Calculated properties

formula & symmetry & case & method & remark & result & lab value \\
\hline
ZrMo2O8 & P-3m1 & Cu substituting for Mo, 16.7% Cu & HSE06+D3(BJ) & doubtful & theoretical widest DOS gap near the Fermi level E_F 1.692 eV & - \\
Hf4ZrS6Se4 & P3m1 & - & DD-r2SCANH+SOC & - & theoretical widest DOS gap near the Fermi level E_F 1.312 eV; theoretical HOMO-LUMO energy gap ΔE_HL 1.312 eV & - \\
BaCuCoF6 & C2 & neutral copper self-interstitial (Cu_i), 27-atom supercell & DFT-HSE06 & - & theoretical widest DOS gap near the Fermi level E_F 1.619 eV; theoretical HOMO-LUMO energy gap ΔE_HL 0.544 eV; total magnetic moment per cell 11 Bohr magnetons; largest atomic spin magnetic moment 2.715 Bohr magnetons & - \\
CuC2N3 & Cmcm & - & HISS & - & theoretical widest DOS gap near the Fermi level E_F 3.977 eV; theoretical HOMO-LUMO energy gap ΔE_HL 3.977 eV & - \\
Ba2ScBiO6 & R-3 & neutral lithium interstitial defect (Li_i), 30-atom supercell & optB88-vdW & doubtful: the moment doesn't fit the electron count, so bands are partly filled on this k-mesh & theoretical widest DOS gap near the Fermi level E_F 1.730 eV; theoretical HOMO-LUMO energy gap ΔE_HL 0.000 eV & - \\
rhombohedral BiFeO3 & - & - & DFT-HSE06 & - & theoretical widest DOS gap near the Fermi level E_F 3.518 eV; theoretical HOMO-LUMO energy gap ΔE_HL 3.518 eV; largest atomic spin magnetic moment 4.065 Bohr magnetons & ordered moment 4.11 μB (rhombohedrally distorted perovskite, single crystal, for Fe) \\
TiSi7C8 & Cm & neutral C-on-Si antisite (site 5 of 7), 64-atom cell & TASK & - & theoretical widest DOS gap near the Fermi level E_F 2.170 eV; theoretical HOMO-LUMO energy gap ΔE_HL 2.170 eV & - \\
AgGaP2Se6 & P-31c & - & HSE06+D3(BJ) & - & theoretical widest DOS gap near the Fermi level E_F 1.434 eV; theoretical HOMO-LUMO energy gap ΔE_HL 1.434 eV & AgGaP2Se6 (α, orthorhombic, Pbca): band gap 2.6 eV \\
Ga3AlP2Sb2 & Cmm2 & tin replacing gallium (Sn_Ga) (site 2 of 2), 1/12 substitution & DFT-HSE06 & - & theoretical widest DOS gap near the Fermi level E_F 0.734 eV; theoretical HOMO-LUMO energy gap ΔE_HL 0.000 eV & - \\
orthorhombic CuGeO3 & - & nickel replacing copper (Ni_Cu), 1/6 substitution & r2SCAN0 & not the ground state & theoretical widest DOS gap near the Fermi level E_F 4.362 eV; theoretical HOMO-LUMO energy gap ΔE_HL 4.362 eV; total magnetic moment per cell 7 Bohr magnetons; largest atomic spin magnetic moment 1.780 Bohr magnetons & undoped CuGeO3 (Pmma): optical gap 3.5 eV (roughly, at an unstated temperature, from the absorption edge) \\
Ga7AlN6P2 & Pm & neutral phosphorus-site vacancy (V_P) (next to 4 Ga), 32-atom supercell & mBJ & - & theoretical widest DOS gap near the Fermi level E_F 1.729 eV; theoretical HOMO-LUMO energy gap ΔE_HL 0.000 eV & - \\
ilmenite-type ZnGeO3 & R-3 & Fe substituting for Ge, 1 in 8 & DFT-PBEsol & doubtful & theoretical widest DOS gap near the Fermi level E_F 0.919 eV & - \\
Na3TaS4 & I-42m & ruthenium replacing tantalum (Ru_Ta), 1/5 substitution & DD-RSH-CAM & - & theoretical widest DOS gap near the Fermi level E_F 3.044 eV; theoretical HOMO-LUMO energy gap ΔE_HL 3.044 eV; total magnetic moment per cell 1 Bohr magnetons; largest atomic spin magnetic moment 0.731 Bohr magnetons & - \\
Ca3STe2 & P6_3/mmc & neutral tellurium antisite on the sulfur site (Te_S), 36-atom supercell & DD-RSH-CAM & - & theoretical widest DOS gap near the Fermi level E_F 2.866 eV; theoretical HOMO-LUMO energy gap ΔE_HL 2.866 eV & - \\
titanite-type CaGe2O5 & C2/c & cobalt replacing calcium (Co_Ca), 1/4 substitution & HSE12 & - & theoretical widest DOS gap near the Fermi level E_F 5.101 eV; theoretical HOMO-LUMO energy gap ΔE_HL 5.101 eV; total magnetic moment per cell 3 Bohr magnetons; largest atomic spin magnetic moment 2.732 Bohr magnetons & - \\
elpasolite-type K2LiFeF6 & - & chlorine replacing fluorine (Cl_F), 1/24 substitution & DFT-HSE06 & - & theoretical widest DOS gap near the Fermi level E_F 4.554 eV; theoretical HOMO-LUMO energy gap ΔE_HL 4.554 eV; total magnetic moment per cell 20 Bohr magnetons; largest atomic spin magnetic moment 4.259 Bohr magnetons & - \\
RuTlF6 & R-3 & - & LC-ωPBE & - & theoretical widest DOS gap near the Fermi level E_F 8.066 eV; theoretical HOMO-LUMO energy gap ΔE_HL 8.066 eV; largest atomic spin magnetic moment 1.951 Bohr magnetons & - \\
Pb3O4 & P42/mbc & Mn substituting for Pb (3-fold site), 1 in 12 & r2SCAN+rVV10 & doubtful: the moment doesn't fit the electron count, so bands are partly filled on this k-mesh & theoretical widest DOS gap near the Fermi level E_F 1.067 eV; theoretical HOMO-LUMO energy gap ΔE_HL 0.000 eV & undoped Pb3O4 (red lead, P42/mbc): band gap 2.25 eV \\
MgCd2SeTe2 & Cm & neutral selenium-site vacancy (V_Se) (next to 2 Cd and 2 Mg), 36-atom supercell & DFT-HSE06 & - & theoretical widest DOS gap near the Fermi level E_F 1.913 eV; theoretical HOMO-LUMO energy gap ΔE_HL 1.913 eV & - \\
MgBiO3 & R3 & lead replacing bismuth (Pb_Bi) (site 1 of 2), 25% Pb-doped & DFT-HSE06 & doubtful & theoretical widest DOS gap near the Fermi level E_F 0.850 eV & - \\
Ga4Al2P5As & P3m1 & tin replacing aluminum (Sn_Al) (next to 3 As and 1 P), 1/6 substitution & DFT-HSE06 & - & theoretical widest DOS gap near the Fermi level E_F 1.931 eV; theoretical HOMO-LUMO energy gap ΔE_HL 0.000 eV & - \\
ordered NbAs0.5P0.5 & Pc & tantalum replacing niobium (Ta_Nb) (next to 1 As and 5 P), 1/16 substitution & HISS & doubtful: the k-points may have missed a band edge, or a crossing of bands & theoretical widest DOS gap near the Fermi level E_F 0.452 eV; theoretical HOMO-LUMO energy gap ΔE_HL 0.452 eV & - \\
InGa5Sb6 & P1 & Cd substituting for In, 1 in 4 & DFT-HSE06 & - & theoretical widest DOS gap near the Fermi level E_F 0.385 eV; theoretical HOMO-LUMO energy gap ΔE_HL 0.000 eV & - \\
Mg2V2O7 & C2/m & - & DFT-HSE06 & - & theoretical widest DOS gap near the Fermi level E_F 4.156 eV; theoretical HOMO-LUMO energy gap ΔE_HL 4.156 eV & - \\
YHfCoAs2 & P6_3mc & - & DFT-HSE06 & - & theoretical widest DOS gap near the Fermi level E_F 0.257 eV; theoretical HOMO-LUMO energy gap ΔE_HL 0.257 eV & - \\
ordered ZnS0.625Te0.375 & Cm & neutral sulfur-site vacancy (V_S) (site 4 of 5), 32-atom supercell & DFT-PBEsol & doubtful: it relaxed to a cell whose proportions differ from the given one's by over 8% & theoretical widest DOS gap near the Fermi level E_F 0.889 eV; theoretical HOMO-LUMO energy gap ΔE_HL 0.889 eV & - \\
ordered Ge0.5Si0.5O2 & P-42_1m & neutral silicon-site vacancy (V_Si), 24-atom supercell & DFT-r2SCAN & - & theoretical widest DOS gap near the Fermi level E_F 3.580 eV; theoretical HOMO-LUMO energy gap ΔE_HL 0.000 eV & - \\
FrTl3I4 & Cmmm & neutral thallium-site vacancy (V_Tl) (site 1 of 2), 32-atom supercell & DFT-HSE06 & - & theoretical widest DOS gap near the Fermi level E_F 2.973 eV; theoretical HOMO-LUMO energy gap ΔE_HL 0.000 eV; total magnetic moment per cell 1 Bohr magnetons; largest atomic spin magnetic moment 0.109 Bohr magnetons & - \\
Bi3PS3 & P2_1/m & - & DFT-HSE06 & - & theoretical widest DOS gap near the Fermi level E_F 1.002 eV; theoretical HOMO-LUMO energy gap ΔE_HL 1.002 eV & - \\
MgVO3 & Cmcm & antimony replacing magnesium (Sb_Mg), 1/6 substitution & DFT-r2SCAN & - & theoretical widest DOS gap near the Fermi level E_F 1.047 eV; theoretical HOMO-LUMO energy gap ΔE_HL 1.047 eV & - \\
stibnite Sb2S3 & Pnma & cobalt replacing antimony (Co_Sb) (5-fold site), 1/16 substitution & r2SCAN50 & - & theoretical widest DOS gap near the Fermi level E_F 3.699 eV; theoretical HOMO-LUMO energy gap ΔE_HL 3.699 eV & undoped Sb2S3 (orthorhombic, Pnma): band gap 1.72 eV (298 K, direct) \\
Ga2Al3PAs4 & R3m & - & vdW-DF-cx & - & theoretical widest DOS gap near the Fermi level E_F 1.135 eV; theoretical HOMO-LUMO energy gap ΔE_HL 1.135 eV & - \\